## Au3AgZn4 (space group R-3m), at 10 gigapascals
r²SCAN results
electronic density of states near the Fermi level (within about 0.2 eV): 0.220 states/eV per atom

## brookite TiO2
r²SCAN results
remark: without LO-TO splitting
ω_max(Γ): 861 cm^-1
observed: TiO2 (rutile, P42/mnm): highest zone-centre phonon 826 cm⁻¹ (B2g, highest Raman-active mode)

## Na3Ag2AuCl6 (space group C2/m)
HSE06 results
volume: 29 Å³/atom

## SnSiGe2 (space group Pmc2_1)
r²SCAN results
lowest zone-center optical phonon frequency (negative if imaginary): 46.87 cm^-1

## SrZn2P2 (space group I4/mmm)
GGA-PBEsol results
elastic stiffness coefficient c44: 8.97 GPa
Poisson's ratio (Voigt–Reuss–Hill average): 0.338

## Zn2SnSiO6 (space group R3)
GGA-PBEsol results
lowest zone-center optical phonon frequency (negative if imaginary): 113.1 cm^-1
mean electronic dielectric constant ε∞: 4.353
polarization-averaged long-wavelength refractive index: 2.086
birefringence Δn (ne − no): -0.078

## Ta5NbN6 (space group P-6)
r²SCAN results
remark: doubtful
electronic density of states near the Fermi level (within about 0.4 eV): 0.093 states/eV per atom

## WSi (space group P2_13)
r²SCAN results
volume: 14 Å³/atom

## MoIr2Cu (space group I4/mmm)
GGA-PBEsol results
incompressibility: 311 GPa

## Ti2SiC MAX phase
PBEsol+DMFT results
calculated energy gap: 0.0 eV

## CaZnSn (space group P6_3mc), at 0.5 gigapascals
LDA results
electronic density of states near the Fermi level (within about 0.2 eV): 0.109 states/eV per atom

## Mg2V4CN (space group P-3m1)
SCAN results
electronic density of states near the Fermi level (within about 0.2 eV): 0.580 states/eV per atom

## InScAl3N5 (space group R3m), uniaxial [0001] strain of +2.4%
MACE-MPA-0 (machine-learned potential) results
energy relative to the unstrained structure: 6.006 meV per atom
axial stress under uniaxial loading (tensile positive): 6.455 GPa

## Cd3In2GaBi3S3 (space group Cm), keeping the Cd3In2GaSb3S3 lattice
AM05 results
calculated energy gap: 0.0 eV

## LiPbSb (space group P4/nmm)
PET-OMAD-S+D3(BJ) (machine-learned potential) results
modulus of rigidity (Hill average): 16.54 GPa
E_Hill: 44.09 GPa
elastic stiffness coefficient c11: 68.37 GPa
elastic stiffness coefficient c12: 35.27 GPa
elastic stiffness coefficient c13: 29.84 GPa
elastic stiffness coefficient c33: 69.00 GPa

## RbLaIn2Cl6 (space group R3), under biaxial strain of -0.8% in the (10-10) plane
HSE06 results
calculated energy gap: 4.4 eV

## V4Ni (space group C2/m)
r²SCAN results
electronic density of states near the Fermi level (within about 0.2 eV): 1.036 states/eV per atom

## CuZn2AlTe4 (space group I-42m)
r²SCAN results
remark: without LO-TO splitting
ω_max(Γ): 304 cm^-1

## KNaLiP (space group R3m)
GGA-PBEsol results
incompressibility: 18 GPa

## RbNbS3 (space group Amm2)
HSE06 results
calculated direct gap Eg,dir: 1.669 eV
direction-averaged hole mass mh (harmonic mean): 0.570 mₑ

## YZrTaO6 (space group P4_2nm)
r²SCAN results
crystallographic density Dx: 6.463 g/cc
average nearest-neighbor distance ⟨dNN⟩: 2.033 Å
a: 4.897 Å
lattice parameter c: 9.792 Å
average of the 6 shortest interatomic distances from the Y site: 2.253 Å

## ilmenite NiTiO3 (space group R-3), uniaxial [1-100] strain of +4.5%, laterally clamped
HSE06 results
remark: not the ground state
largest single-site spin moment (m_max): 1.751 μB
energy relative to the unstrained structure: 21.26 meV per atom
axial stress under uniaxial loading (tensile positive): 14.51 GPa
observed: unstrained NiTiO3 (ilmenite, R-3): ordered moment 2.25 μB (for Ni)

## Ba2LaNbO6 (space group C2/m)
r²SCAN+D3(BJ) results
volume: 16 Å³/atom
observed: volume 15.61 Å³/atom (300 K, diffraction)

## HfNbC2 (space group R-3m)
rSCAN results
calculated energy gap: 0.0 eV

## MnSi2 (space group P4/mmm)
LDA results
volume: 13 Å³/atom

## BeCd4S4Se (space group R3m)
MACE-MPA-0 (machine-learned potential) results
elastic stiffness coefficient c44: 10.59 GPa
Poisson's ratio (Voigt–Reuss–Hill average): 0.390
longitudinal wave velocity of the polycrystalline aggregate: 3.929 km/s
shear sound speed (polycrystalline): 1.672 km/s
elastic Debye temperature θD: 193.4 K

## Ta3Ir2In3 (space group P-62m)
SevenNet-l3i5 (machine-learned potential) results
remark: doubtful: it relaxed to a cell whose proportions differ from the given one's by over 8%
E_form: -0.2 eV/atom

## Si5GeSn4 (space group I-4m2)
PBEsol+D3(BJ) results
lowest zone-center optical phonon frequency (negative if imaginary): 51.88 cm^-1

## NaSnIrH6 (space group P3m1)
WC results
volume: 11 Å³/atom

## HgMg3TeSe3 (space group R3m)
r²SCAN results
average electron effective mass: 0.17 mₑ

## In2AlAs3 (space group Cm)
optPBE-vdW results
volume: 24 Å³/atom

## BaAlCu2 (space group R3m)
r²SCAN+D3(BJ) results
electronic density of states near the Fermi level (within about 0.2 eV): 0.644 states/eV per atom
mean Fermi velocity ⟨vF⟩: 4.780 10⁵ m/s